First-principles data

- BaVI6O18 in #1: r2SCAN largest local magnetic moment (spin contribution) 0.990 μ_B
- Li5Cu2Ni5O12 in #5: r2SCAN largest local magnetic moment (spin contribution) 1.520 μ_B
- Rb3FeO3 in #12: PBE+U largest local magnetic moment (spin contribution) 4.130 μ_B
- rhombohedral BFO: r2SCAN (remark: not the ground state) largest local magnetic moment (spin contribution) 3.927 μ_B [observed: ordered moment = 3.75 μB (R3c, for Fe)]
- NiVBi2O8 in #44: r2SCAN largest local magnetic moment (spin contribution) 1.650 μ_B
- nickel dibromide, 2D slab, lattice parameters set to NiCl2 values: PW91+U largest local magnetic moment (spin contribution) 1.635 μ_B
- SrNiSe2O6 in #15: PBE+U largest local magnetic moment (spin contribution) 1.770 μ_B
- Be15Nb6Ni8 in #225: PBE largest local magnetic moment (spin contribution) 0.000 μ_B
- cobalt dichloride, 2D slab, uniaxial Δa/a0 = +4% at fixed transverse dimensions, with a the shortest lattice vector: WC largest local magnetic moment (spin contribution) 2.490 μ_B
- PbCrBO4 in #62: r2SCAN largest local magnetic moment (spin contribution) 2.890 μ_B
- Ba2Gd3Al9 in R3m: PBE+U largest local magnetic moment (spin contribution) 7.020 μ_B
- Li2NiW2O8 in #2: r2SCAN largest local magnetic moment (spin contribution) 1.690 μ_B [observed: ordered moment = 1.8 μB (triclinic, for Ni, 1.5 K, neutron powder diffraction)]
- Lu8CoIn3 in P63mc: PBE largest local magnetic moment (spin contribution) 0.000 μ_B
- Fe3NO4F3 in #146: r2SCAN largest local magnetic moment (spin contribution) 3.630 μ_B
- PVO4 in #65: HSE06 (remark: not the ground state; doubtful: the k-mesh, or the interpolation on it, may be too coarse) largest local magnetic moment (spin contribution) 0.960 μ_B [observed: PVO4 (Cmcm): ordered moment = 0.8 μB (for V, at 2 K, by neutron diffraction, on a powder)]
- ZrFe2C in #225, lattice parameters set to TiFe2C values: PBE largest local magnetic moment (spin contribution) 0.000 μ_B
- CsCrBr3 in C2/m: r2SCAN largest local magnetic moment (spin contribution) 3.495 μ_B
- spinel CdCr2S4 in Fd-3m, +0.5% biaxial strain in the (001) plane: PBEsol largest local magnetic moment (spin contribution) 2.920 μ_B [observed: unstrained CdCr2S4 (normal cubic spinel, Fd-3m): ordered moment = 3 μB (single crystal, for Cr, 2 K, SQUID magnetometry)]
- LiVF4 in I41md: PBEsol largest local magnetic moment (spin contribution) 1.871 μ_B
- AgCrS2 in R3m, +1.5% uniaxial strain along [1-100], other dimensions held: PBEsol largest local magnetic moment (spin contribution) 2.846 μ_B, total energy per atom referenced to zero strain 1.404 meV per atom, applied uniaxial stress (σ > 0 for tension) 1.864 GPa [observed: AgCrS2 (R3m): ordered moment = 2.66 μB (for Cr, at 1.5 K, by neutron diffraction, on a powder)]
- manganese(II) telluride in #166: r2SCAN largest local magnetic moment (spin contribution) 4.238 μ_B [observed: MnTe (NiAs type, P63/mmc): ordered moment = 5 μB (for Mn)]
- sodium ferrate(V) in #31: LDA largest local magnetic moment (spin contribution) 1.920 μ_B
- CsScFeF6 in Imma: PBE+U largest local magnetic moment (spin contribution) 3.780 μ_B
- Sr4Ca3Ni3 in #186: PBE largest local magnetic moment (spin contribution) 0.000 μ_B